Calculated properties

| Formula | Symmetry | Functional | Remark | Formation energy [eV per atom] | measured |
|---|---|---|---|---|---|
| tetragonal GdNiSb2 | P4/nmm | PET-OMat-S (machine-learned potential) | - | -0.70 | - |
| TaNb5Co4Ni2 | Imm2 | TM | doubtful: it includes the strain energy of another functional's geometry | -0.11 | - |
| tetragonal Pd5Ag2Te | I4mm | rSCAN | doubtful: it includes the strain energy of another functional's geometry | -0.14 | - |
| monoclinic Pd2CuSn4 | C2/m | r2SCAN | - | -0.23 | - |
| Co3PtCu2 | Amm2 | AM05 | doubtful: it includes the strain energy of another functional's geometry | 0.07 | - |
| tetragonal Cd4ZnSe5 | I-4 | LDA | doubtful: it includes the strain energy of another functional's geometry | -0.54 | - |
| tetragonal Cu2ZnGeTe4 | I-4 | MS-B86bl | doubtful: it includes the strain energy of another functional's geometry | -0.17 | - |
| tetragonal YRh4Si6 | I-42m | PET-OMat-S (machine-learned potential) | - | -0.69 | - |
| hexagonal La3FeInS7 | P6_3 | r2SCAN | not the ground state; doubtful: the run may have ended in a false, metastable or unconverged electronic or spin state | -1.83 | - |
| L12 TiPd3 | Pm-3m | PBEsol | - | -0.68 | TiPd3 (P63/mmc): formation enthalpy -260 kJ/mol (powder, direct synthesis calorimetry) |
| rhombohedral Au2InSn | R3m | optB88-vdW | doubtful: it includes the strain energy of another functional's geometry | -0.03 | - |
| trigonal SiSe2 (silicon diselenide) | P-3m1 | RPA@r²SCAN | doubtful: it includes the strain energy of another functional's geometry | -0.40 | SiSe2 (phase not stated): formation enthalpy -0.6136 eV/atom (single crystal, 298.15 K, fluorine combustion calorimetry) |